Calculated properties

formula	space group	case	functional	remark	result	observed
CoFe6Mn	P4/mmm	P4/mmm-type order, 0% pairs of dissimilar atoms	PBEsol	-	density of states within about 0.4 eV of the Fermi energy 0.996 states/eV per atom; electron spin polarization in an energy window around E_F 22.86 %; highest spin magnetic moment among all atomic sites 2.277 Bohr magnetons	-
Ni3SO6	R3	under biaxial strain of -0.75% in the (0001) plane	PBE	not the ground state	relative change in the (0001) interplanar spacing 0.431 %	-
Mo3NbS7Se	Pm	-	r2SCAN+rVV10	-	computed energy gap 0.00 eV	-
Cs4GaVAs4	I222	-1.2% biaxial strain in the (010) plane	LDA	-	computed energy gap 0.00 eV	-
ordered Mg0.5Zn0.5O	Pmn2_1	under biaxial strain of -0.8% in the (001) plane	HSE06@PBE	-	computed minimum direct band gap 3.533 eV	Mg0.5Zn0.5O (alloy, P63mc): band gap = 4.5 eV (film)
ordered SnHgSe1.5Te0.5	Pmmm	-	LDA	-	density of states within about 0.2 eV of the Fermi energy 0.281 states/eV per atom	-
ordered SrHf0.5Ti0.5O3	I4/m	-	PBE	-	electron effective mass m* 0.77 m_e	-
TaNbAsP	Imm2	-	PBE	-	length of lattice vector a 3.390 Å; b-axis length 3.416 Å; unit-cell parameter c 11.61 Å; ρ_calc 9.376 g/cm^3; mean nearest-neighbour distance 2.564 Å	-
GeBiSbTe4	-	nanosheet, -0.5% in-plane biaxial strain	PBEsol	doubtful	EA 4.70 eV	-
Na2SiO3	Cmc2_1	under biaxial strain of +2.4% in the (010) plane, other dimensions fixed	HSE06@PBE	-	computed energy gap 5.44 eV	-
AuCuSn2	Pmma	+1.5% shear strain between [100] and [001]	PET-OMat-S (machine-learned potential)	-	energy difference ΔE with respect to the unstrained lattice 0.396 meV/atom; shear stress component 0.373 GPa	-
ordered Sn0.25Ge0.625Si0.125	P3m1	applied [0001]–[11-20] shear of +2.4%	MACE-MPA-0 (machine-learned potential)	-	energy difference ΔE with respect to the unstrained lattice 1.229 meV/atom; shear stress component 0.636 GPa	-
SnSi5C6	P31m	-	PET-OMat-S (machine-learned potential)	-	polycrystalline shear modulus in the Voigt-Reuss-Hill approximation 158.9 GPa; VRH Young's modulus 373.5 GPa; elastic stiffness c11 425.2 GPa; elastic stiffness c12 98.94 GPa; elastic stiffness c13 51.82 GPa; elastic stiffness c33 469.8 GPa	-
ordered Sn0.625Si0.375	P1	under biaxial strain of -0.8% in the (001) plane	SevenNet-0 (machine-learned potential)	-	average volume per atom 27.2 Å³ per atom	-
MnSiN2	Pna21	+1% biaxial strain in the (010) plane, other dimensions held	r²SCAN	-	total magnetic moment per atom 0.00 μB per atom	-
AlSc3YN5	Cm	-	PBEsol	doubtful	maximum distance from N to its first-shell neighbors 2.374 Å	-
InGaAsBi	P3m1	at the lattice parameters of InGaAsSb	PBE	doubtful	density of states within about 0.2 eV of the Fermi energy 0.202 states/eV per atom	-
VZrHfS6	P3m1	-	PBE+D3(BJ)	-	total magnetic moment per atom 0.11 μB per atom	-
Lu2GaAlO6	Cm	-	r2SCAN+rVV10	-	computed minimum direct band gap 3.826 eV	-
Nb2O5	P2/m	-	LDA	doubtful: it includes the strain energy of another functional's geometry	total energy with respect to the I4/mmm structure -156.6 meV/atom	-
Ga2AlSb3	P3m1	-	HSE06@PBE	-	computed energy gap 0.90 eV	-
thortveitite-type In2Ge2O7	C2/m	-	PBEsol	-	computed energy gap 1.69 eV	band gap = 4.43 eV
ordered In0.5Al0.5P	R3m	under uniaxial strain of -1.2% in the [11-20] direction	r2SCAN+rVV10	-	average volume per atom 22.7 Å³ per atom	-
3C-SiC	-	under uniaxial strain of +2% in the [001] direction	PBEsol	-	lowest optical phonon frequency at Γ (imaginary shown as negative) 792.1 cm-1	-